First-principles data

| formula | space group | case | method | mean atomic volume [Å^3/atom] | experimental value |
|---|---|---|---|---|---|
| 2H-CuAlO2 | P63/mmc | -1% biaxial strain in the (11-20) plane | rigid-ion Morse (force field) | 9.7 | unstrained CuAlO2 (P63/mmc): volume 9.99 Å³/atom (diffraction) |
| Te2As2Se | R-3m | - | PBEsol+D3 | 25.7 | - |
| Na₂SrCdCl₆ | No. 225 | - | optB88-vdW | 31.5 | - |
| AlPO₄ (aluminum phosphate) | No. 4 | (001) biaxial strain, ε = -1.2% | PBEsol | 15.5 | unstrained AlPO4 (P3121): volume 12.89 Å³/atom (diffraction) |
| SrS₂ (strontium disulfide) | No. 140 | - | PBEsol | 23.1 | - |
| CuIn₂PS₂ | No. 119 | - | r²SCAN | 22.7 | - |
| CdPbSSe | P-6m2 | - | HSE06 | 24.9 | - |
| Ag₂HfBr₅Cl | No. 8 | - | HSE06+D3 | 29.7 | - |
| RuPSe | No. 14 | (001) biaxial strain, ε = +1.5% | PET-OMat-S (machine-learned potential) | 17.0 | - |
| LiPr2O3H | Immm | - | r²SCAN | 11.7 | - |
| Mg₃Nd | No. 225 | - | r²SCAN | 26.3 | volume 25.23 Å³/atom (diffraction) |
| Fe₂CoNiPd₄P₄ | No. 121 | - | r2SCAN-L | 12.8 | - |
| TaW₂Mo | No. 12 | - | r2SCAN+rVV10+SOC | 16.1 | - |
| H₂P₂ZrO₆ | No. 164 | - | LDA | 12.0 | volume 12.89 Å³/atom (diffraction) |
| Ni3PdIn8 | Pm-3m | - | LDA | 19.1 | - |
| BaSr₃O₄ | No. 221 | - | rigid-ion Morse (force field) | 18.0 | - |
| TiSn3S8 | R-3m | - | GAM | 23.8 | - |
| BaSrNiGa | No. 160 | external pressure of 2 GPa | HSE06 | 31.7 | - |
| NaAlSnPbO₆ | No. 146 | - | MACE-MPA-0 (machine-learned potential) | 12.3 | - |
| Ta₇Mo | No. 65 | - | EAM (force field) | 17.7 | - |
| Li₂BaAsP | No. 107 | - | r²SCAN | 21.0 | - |
| C4O6 | P21/c | at 8 GPa | HSE06+D3(BJ) | 9.0 | - |
| La₄Hg₃Zn | No. 123 | external pressure of 8 GPa | MS-PBEl | 25.3 | - |
| RbCsMgBrCl₃ | No. 107 | - | r²SCAN | 31.5 | - |
| Mo₃WO₁₂ | No. 8 | - | HSE06 | 14.0 | - |
| InCdAs2 | P2/m | - | BEEF-vdW | 26.3 | - |
| InAl₃PAs₃ | No. 25 | -3% axial strain in the [010] direction | GFN1-xTB (tight binding) | 22.6 | - |
| BeZnS₂ | No. 26 | - | PET-OMat-S+D3(BJ) (machine-learned potential) | 16.5 | - |
| Fe₂SnPb | No. 44 | - | SevenNet-l3i5 (machine-learned potential) | 19.4 | - |
| Ag₂HgGeS₂Se₂ | No. 42 | - | PET-OMAD-S (machine-learned potential) | 24.1 | - |
| KNaMgZnP2 | Pmm2 | - | PET-MAD-S 1.6 (machine-learned potential) | 22.0 | - |
| HfZrNiS4 | Cm | +2% biaxial strain in the (001) plane | PET-OMat-S+D3(BJ) (machine-learned potential) | 18.8 | - |